Na2SnBi5 (space group I4/mmm) by WC -> average volume per atom 29.5 Å³ per atom
Cs₃HF₂ (space group Immm, orthorhombic) by SevenNet-l3i5 (machine-learned potential) -> average volume per atom 30.4 Å³ per atom
WSeTe (space group R3m) by r2SCAN+D3(BJ) -> average volume per atom 22.9 Å³ per atom
BiSb3SeS2Te3 (space group Cm) by MACE-MPA-0+D3(BJ) (machine-learned potential) -> average volume per atom 28.4 Å³ per atom
4H-silicon carbide by DFT-PBE -> average volume per atom 10.5 Å³ per atom [lab value: SiC (R3m): volume 10.33 Å³/atom (diffraction)]
Li4NCl (space group R-3m) by DFT-PBEsol -> average volume per atom 12.3 Å³ per atom
ScAlO3 (space group R-3) by DFT-PBE -> average volume per atom 10.3 Å³ per atom [lab value: ScAlO3 (Pnma): volume 9.30 Å³/atom (283 K, diffraction)]
titanium dioxide(B) (space group C2/m, monoclinic) by SevenNet-l3i5 (machine-learned potential) -> average volume per atom 12.2 Å³ per atom [lab value: TiO2 (P42/mnm): volume 10.41 Å³/atom (diffraction)]
MoSeTe (space group P6₃mc, hexagonal) by DFT (LDA) -> average volume per atom 22.0 Å³ per atom
Cs4NaLi3Si2O8 (space group P1) by MACE-MPA-0 (machine-learned potential) -> average volume per atom 17.5 Å³ per atom
ordered PbTe₀.₅S₀.₅ (space group P4/mmm, tetragonal) by PET-OMAD-S (machine-learned potential) -> average volume per atom 30.0 Å³ per atom
ordered ZnTe₀.₅S₀.₅ (space group P-4m2, tetragonal) by DFT-PBEsol -> average volume per atom 23.9 Å³ per atom
InAl4GaAs6 (space group P3m1) by DFT-PBEsol (remark: doubtful) -> average volume per atom 23.7 Å³ per atom
Zn₆SeSTe₄ (space group C222, orthorhombic) by PET-OMAD-S (machine-learned potential) -> average volume per atom 25.5 Å³ per atom
Nb₄N₅ (space group I4/m, tetragonal) by DFT-PBE -> average volume per atom 11.3 Å³ per atom [lab value: volume 11.28 Å³/atom (diffraction)]
HfSnSeS3 (space group C2/m) by r2SCAN+rVV10 -> average volume per atom 23.8 Å³ per atom
Sn₂SO₃ (space group R-3m, rhombohedral) by DFT-PBEsol -> average volume per atom 16.5 Å³ per atom
ordered Sn₀.₂₅Ge₀.₇₅ (space group P3m1, trigonal) by DFT (r2SCAN) -> average volume per atom 25.8 Å³ per atom
ordered Na₂Mo₀.₅W₀.₅O₄ (space group F-43m, cubic) by WC -> average volume per atom 13.6 Å³ per atom
Al₂Cs₂SO₃ (space group R-3m, rhombohedral) by DFT-PBE -> average volume per atom 21.0 Å³ per atom
SnCsI₂Cl (space group P4/mmm, tetragonal) by optB88-vdW -> average volume per atom 44.7 Å³ per atom
Zn₂EuP₂ (space group P-3m1, trigonal) by MACE-MPA-0 (machine-learned potential) -> average volume per atom 19.8 Å³ per atom
PbTa₂SiGe₄ (space group P-42m, tetragonal) by PET-OMat-S (machine-learned potential) -> average volume per atom 26.7 Å³ per atom
ilmenite-type ZnSnO3 (space group R-3) by DFT-PBEsol -> average volume per atom 11.5 Å³ per atom